[r2SCAN] cubic Y2O3: lattice constant a = 10.61 Å, density = 5.021 g/cm³, mean distance to the nearest neighbour = 2.251 Å, shortest distance from Y to another atom = 2.248 Å [experiment: a = 10.6 Å (bixbyite, phase in directionally solidified NiO-Y2O3 eutectic, X-ray diffraction), density = 5.01 g/cm³ (theoretical density)]
[BEEF-vdW] In2AuSrGe [I4mm, No. 107]: volume = 26.4 Å³ per atom
[PET-OMAD-S (machine-learned potential)] CdIn2SrCl6 [R3, No. 146], keeping the CaIn2CdCl6 lattice: bulk modulus = 29 GPa
[HSE06+D3(BJ)] ordered NbS0.5Se0.5Te [P3m1, No. 156], P3m1 site ordering, fraction of unlike pairs = 27%: density of states within about 0.4 eV of the Fermi level = 0.584 states/eV per atom
[PET-MAD-S 1.6 (machine-learned potential)] WSn4C5 [P3m1]: bulk modulus = 151 GPa
[PBEsol] Pt3Mn [P4/mmm, No. 123] (remark: not the ground state): density = 18.34 g/cm³, mean distance to the nearest neighbour = 2.674 Å, lattice constant a = 2.763 Å, lattice constant c = 7.592 Å, mean distance from the Mn site to its 12 nearest neighbours = 2.684 Å
[MACE-MPA-0 (machine-learned potential)] SnLa3N2 [I4/mmm, No. 139]: elastic constant C11 = 88.77 GPa, elastic constant C12 = 98.41 GPa, elastic constant C13 = 43.38 GPa, elastic constant C33 = 121.2 GPa, elastic constant C44 = 19.44 GPa
[PBEsol] ordered InAs0.25Sb0.75 [I-42m, No. 121]: shear modulus (Hill average) = 22.28 GPa, Young's modulus (Hill average) = 57.70 GPa, elastic constant C11 = 66.65 GPa, elastic constant C12 = 36.97 GPa, elastic constant C13 = 37.07 GPa, elastic constant C33 = 66.33 GPa
[PET-MAD-S 1.6 (machine-learned potential)] ordered Cs1.5Rb0.5KBi [P3m1, No. 156]: shear modulus (Hill average) = 6.27 GPa, Young's modulus (Hill average) = 15.39 GPa, elastic constant C11 = 18.81 GPa, elastic constant C12 = 6.34 GPa, elastic constant C13 = 4.11 GPa, elastic constant C33 = 17.99 GPa
[PET-OMat-S (machine-learned potential)] Cd6BeS7 [R3m, No. 160]: lowest optical phonon at the zone centre (negative if imaginary) = 24.37 cm⁻¹
[PBEsol] Y2O2Te [I4/mmm, No. 139], +1% equibiaxial strain in (110): volume = 18.9 Å³ per atom
[PBEsol] PdAuAg2Si6 [P2]: reflectance at 589 nm = 67.36 %, refractive index at 589 nm = 3.249, extinction coefficient at 589 nm = 4.665, refractive index at 193 nm = 0.963, extinction coefficient at 193 nm = 2.178
[r2SCAN] Rh2La3CaSi2 [P1, No. 1]: theoretical band gap = 0.00 eV
[vdW-DF-C09] Bi2PbS4 [R-3m, No. 166]: energy of formation = -0.62 eV per atom
[HSE06+BSE] ScGeIO6 [P312, No. 149] (remark: doubtful: the cell's symmetry or starting geometry may have kept it from a lower structure): median energy of the optical transitions = 6.195 eV
[PBEsol] CuPtIr2 [P4/mmm, No. 123]: elastic constant C13 = 243.9 GPa, elastic constant C33 = 334.8 GPa, elastic constant C44 = 170.0 GPa, Poisson's ratio (Hill average) = 0.314, longitudinal speed of sound in a polycrystal = 4.835 km/s, transverse speed of sound in a polycrystal = 2.517 km/s
[r2SCAN50] ZnAg2Hf2F14 [C2/m, No. 12], at 7.5 GPa: theoretical smallest direct gap = 3.494 eV
[SCAN+rVV10] Ti2Al2O7 [C2/m, No. 12]: hole mass (harmonic mean over directions) = 1.458 m_e
[rev-vdW-DF2] Te [P41, No. 76]: lattice constant a = 4.289 Å, lattice constant c = 7.263 Å, density = 6.343 g/cm³, mean distance to the nearest neighbour = 2.860 Å, shortest distance from Te to another atom = 2.860 Å [experiment: Te (rhombic (as listed), metallic): density = 6.25 g/cm³]
[vdW-DF-cx] BiAu2Cs4P [Amm2, No. 38]: theoretical smallest direct gap = 0.928 eV
[r2SCAN] AlSn4C2Se [P-6m2, No. 187]: energy of formation = 0.69 eV per atom
[r2SCAN] RuTa8 [I4/mmm, No. 139], -3% equibiaxial strain in (100): volume = 17.0 Å³ per atom
[AM05] ordered In0.5Ga0.5As0.25Sb0.75 [R-3m, No. 166], uniaxial strain ∥ [0001]: -2.25% (remark: doubtful): density of states within about 0.2 eV of the Fermi level = 0.598 states/eV per atom
[r2SCAN+D3(BJ)] Al2YB5N8 [P3m1, No. 156]: density of states within about 0.4 eV of the Fermi level = 0.080 states/eV per atom
[LDA] WAlF6 [Fm-3m]: theoretical band gap = 0.00 eV
[PBEsol] Bi2SnHf6 [P-62m, No. 189], P-62m site ordering, fraction of unlike pairs = 42% (remark: doubtful: a label or description may not fit the structure that was computed): energy relative to the P-62m order with 50% unlike pairs = 28.73 meV/atom
[mTASK] AgZrMg [P4/nmm, No. 129]: density of states within about 0.2 eV of the Fermi level = 0.283 states/eV per atom
[PET-OMat-S+D3(BJ) (machine-learned potential)] CS14 [R-3m, No. 166], at 4.5 GPa: volume = 20.3 Å³ per atom [experiment: CS14 (R-3m) at ambient pressure: volume = 25.30 Å³/atom (diffraction)]
[r2SCAN] FeRh4 [R-3m, No. 166] (remark: doubtful): volume = 13.5 Å³ per atom
[LDA] Sn3AlNiCe [Cmcm, No. 63] (remark: doubtful: it includes the strain energy of another functional's geometry): energy of formation = -0.42 eV per atom
[PET-OMat-S (machine-learned potential)] MgRu2Nb [Fm-3m, No. 225]: bulk modulus = 184 GPa
[HSE12] C6H3F3 [C2/c, No. 15]: mean electron mass = 2.79 electron masses